crystal; space group; measured; theory; atomic volume [Å³/atom]
GaGe2Te3; P3m1; -; r²SCAN+rVV10; 28.7
InGa₃Se₆; P1; -; r²SCAN; 26.4
K₅Ti₃O₆F₅; P2₁; -; r²SCAN+rVV10; 13.9
SnGe; P6₃mc; -; HSE06+D3; 27.6
Y3InN; Pm-3m; -; r²SCAN; 22.3
RbSrBeF5; P3m1; -; r²SCAN; 14.5
CuVO₃; Fmmm; -; r²SCAN+rVV10; 14.7
cubic sodium tetraselenoantimonate; -; volume = 26.38 Å³/atom (diffraction); r²SCAN+rVV10; 25.6
ZnTiN₂ (zinc titanium nitride); I4̄2d; -; r²SCAN; 11.9
Sr2PbSe3; P-3m1; -; r²SCAN+rVV10; 30.0
Sb₃AsO₂S₄; P1; -; r²SCAN+D4; 21.1
CsLaO2; R-3m; -; r²SCAN; 21.2